Computed values

Crystal  Space group  System  Method  Remark  Result  experiment
stannite SnHgCu2Se4  -  -  hybrid DFT (HSE06)  -  formation energy per atom -0.39 eV/atom  -
ZrSc4N4  I4/m, tetragonal  -  WC  doubtful: it includes the strain energy of another functional's geometry  formation energy per atom -1.87 eV/atom  -
Al4P2AsSb  Pmm2, orthorhombic  -  DFT (r2SCAN)  -  hole effective mass (harmonic mean over directions) 0.368 mₑ  -
Mg4ZnS5  R3m  -  vdW-DF2  -  hole effective mass (harmonic mean over directions) 0.632 mₑ  -
Pb2HgZnO6  R3, rhombohedral  -  hybrid DFT (HSE06)  -  formation energy per atom -0.76 eV/atom  -
In4P2AsSb  P3m1, trigonal  -  DFT-PBEsol  -  elastic modulus C44 21.06 GPa; Hill-averaged Poisson ratio 0.307; Vickers hardness HV from an empirical formula 3.730 GPa; longitudinal sound speed in the polycrystalline material 4.098 km/s; vt (polycrystal) 2.164 km/s; θD from the mean sound velocity 236.5 K  -
Ga2Pd4ZrSc  P-6m2, hexagonal  -  DFT (LDA)  doubtful: it includes the strain energy of another functional's geometry  formation energy per atom -0.82 eV/atom  -
InK2CsCl6  R-3, rhombohedral  -  DFT (r2SCAN)  doubtful  hole effective mass (harmonic mean over directions) 4.194 mₑ  -
stannite-type ZnCu2SiTe4  -  -  PET-OMat-S+D3(BJ) (machine-learned potential)  -  lowest zone-center optical phonon frequency (negative if imaginary) 47.72 cm-1  -
Ag2BeGeTe3Se  P1, triclinic  ε_biax = -1.5% in the (001) plane  SCAN  -  calculated smallest valence-to-conduction band gap at the same k-point 0.699 eV  -
Co3Sr2O5  Immm, orthorhombic  -  DFT (r2SCAN)  doubtful: the cell isn't fully relaxed  calculated energy band gap 0.00 eV  -
Bi2Te5  C2/m, monoclinic  -  rVV10  -  lowest zone-center optical phonon frequency (negative if imaginary) 21.10 cm-1  -
CoWGe  P63mc, hexagonal  -  SOGGA11  -  volume per atom 14.4 Å3/atom  -
AlBiCu2OSe3  P1, triclinic  -  hybrid DFT (HSE06)  -  calculated energy band gap 1.43 eV  -
Na2RbH3  Immm, orthorhombic  -  DFT-PBEsol  -  bulk modulus K 18 GPa  -
AuNi2MgN  P4/mmm, tetragonal  -  HSE12s  -  electronic density of states near the Fermi level (within about 0.4 eV) 0.302 states/eV per atom  -
Ag4PtPd4  I4/mmm, tetragonal  -  DFT-PBEsol  -  lowest zone-center optical phonon frequency (negative if imaginary) 107.4 cm-1  -
SnNiSc  F-43m, cubic  -  vdW-DF3-opt1  -  volume per atom 18.7 Å3/atom  SnNiSc (Pnma): volume = 18.03 Å³/atom (diffraction)
Cr2Fe  P-3m1  at 2.5 GPa  DFT-PBEsol  -  lowest zone-center optical phonon frequency (negative if imaginary) 151.5 cm-1  -
La4Se3SCl4  Pm, monoclinic  -  DFT-PBEsol  -  volume per atom 23.9 Å3/atom  -
tungsten(VI) oxide  P21/c, monoclinic  shear strain of +3.6% between the [001] and [010] directions  M06-SX  -  calculated energy band gap 3.78 eV  unstrained WO3 (phase not stated): band gap = 2.7 eV (indirect, approximate)
Al5CuY  P4/mmm, tetragonal  -  DFT (r2SCAN)  -  volumetric mass density 3.847 g/cm³; avg. NN distance rNN 2.649 Å; lattice parameter a 4.259 Å; unit-cell edge length c 6.837 Å; mean first-shell distance ⟨R⟩ for the Al site 2.901 Å  -
MoHfFeAl  P4mm  -  hybrid DFT (HSE06)  -  net magnetization 0.54 Bohr magnetons per atom  -
NaK2RbBr4  P2/m, monoclinic  ε_biax = -1.5% in the (001) plane  DFT-PBEsol  -  lowest zone-center optical phonon frequency (negative if imaginary) 36.97 cm-1; average high-frequency dielectric constant 2.703; long-wavelength index of refraction (isotropic average) 1.644  -
HgNaRbF6  P312, trigonal  -  DFT (r2SCAN)  doubtful: two programs disagree under PBEsol  lowest zone-center optical phonon frequency (negative if imaginary) -108.0 cm-1  -
M'-yttrium tantalate  -  shear strain of +1.5% between the [010] and [100] directions  DFT-PBEsol  -  calculated energy band gap 4.03 eV  YTaO4 (P2/c): optical gap = 5.1 eV (at an unstated temperature, from absorption and luminescence, on a powder)
digallium pentatelluride  I4/m, tetragonal  -  DFT-PBEsol  -  lowest zone-center optical phonon frequency (negative if imaginary) 59.85 cm-1  -
Al2Pd2MgBa  P-3m1, trigonal  -  DFT (r2SCAN)  -  calculated energy band gap 0.00 eV  -
MoVZr2  Fm-3m, cubic  -  AM05  not the ground state  lowest zone-center optical phonon frequency (negative if imaginary) 121.6 cm-1  -
VMg2O3  C2/m, monoclinic  -  DFT (r2SCAN)  -  θD from the mean sound velocity 842.0 K  -
MoTaNbAl9  Fmm2  -  hybrid DFT (HSE06)  -  volume per atom 15.4 Å3/atom  -
LaBiO4  C2/c  -  DFT (LDA)  -  me* 0.38 mₑ  -